Formula, Symmetry, System, Theory, Volume [Å³/atom], expt.
rhodochrosite (manganese(II) carbonate), R-3c, -, PBE, 10.5, volume 10.28 Å³/atom (diffraction)
CdSnSeTe, Pm, -, LDA, 26.3, -
PdPt2Co9, P4/mmm, -, SevenNet-l3i5 (machine-learned potential), 12.2, -
Zn4MnS5, P3m1, -, PBE, 20.6, -
NbHf5C4, P-3m1, -, MACE-MPA-0 (machine-learned potential), 15.0, -
CrMoC2, P63/mmc, -, PET-OMat-S (machine-learned potential), 9.4, -
Zn2Mg5O7, C2/m, biaxially strained by +1.5% in the (100) plane, rigid-ion Morse (force field), 9.6, -
Li3CsS2, P-3m1, -, MS2, 32.7, -
Sn2GeSi, Pm, -, rev-vdW-DF2, 28.7, -
zinc germanium dinitride (ZnGeN2), P-6m2, -, PBE+D3(BJ), 12.9, ZnGeN2 (Pna21): volume 11.40 Å³/atom (diffraction)
Mg14SiBi, Amm2, biaxially strained by +0.75% in the (001) plane, PBE, 22.9, -
copper cobalt tin selenide (Cu2CoSnSe4), C2, -, PET-OMat-S (machine-learned potential), 23.2, Cu2CoSnSe4 (I-42m): volume 22.72 Å³/atom (diffraction)
zinc-blende ZnSe, F-43m, -, Stillinger-Weber (force field), 22.8, volume 22.55 Å³/atom (diffraction)
InScYN3, P3m1, -, LAK, 13.2, -
Zn3Be2S3Se2, R3m, -, WC, 18.7, -
AlTaTiC, P-6m2, -, PBEsol, 13.8, -
Ag3Cd, Pnnm, -0.5% biaxial strain in the (100) plane, PET-OMat-S (machine-learned potential), 18.5, -
GaAlBaO3F2, P-62c, -, SevenNet-0 (machine-learned potential), 13.7, -
In5Ga3S8, C2, -, AM05, 23.8, -
niobium monophosphide (NbP), P-6m2, biaxially strained by +0.5% in the (0001) plane, SCAN, 16.0, -
2H-WSe2, P63/mmc, -, PBE+D3(BJ), 19.9, volume 20.15 Å³/atom (diffraction)
Na5Cl4Br, R-3m, -, PBEsol, 22.9, -
WSeTe, P63mc, -0.75% biaxial strain in the (0001) plane, SevenNet-0+D3(BJ) (machine-learned potential), 22.3, -
AlInSc2N4, Pmmm, -, PBEsol, 10.9, -